DFT results

[PET-OMat-S+D3(BJ) (machine-learned potential)] trigonal Te (space group P3121), -1.5% biaxial strain in the (0001) plane: volume per atom = 32.4 Å^3/atom; vs experimental value: unstrained Te (P3121): volume 33.94 Å³/atom (diffraction)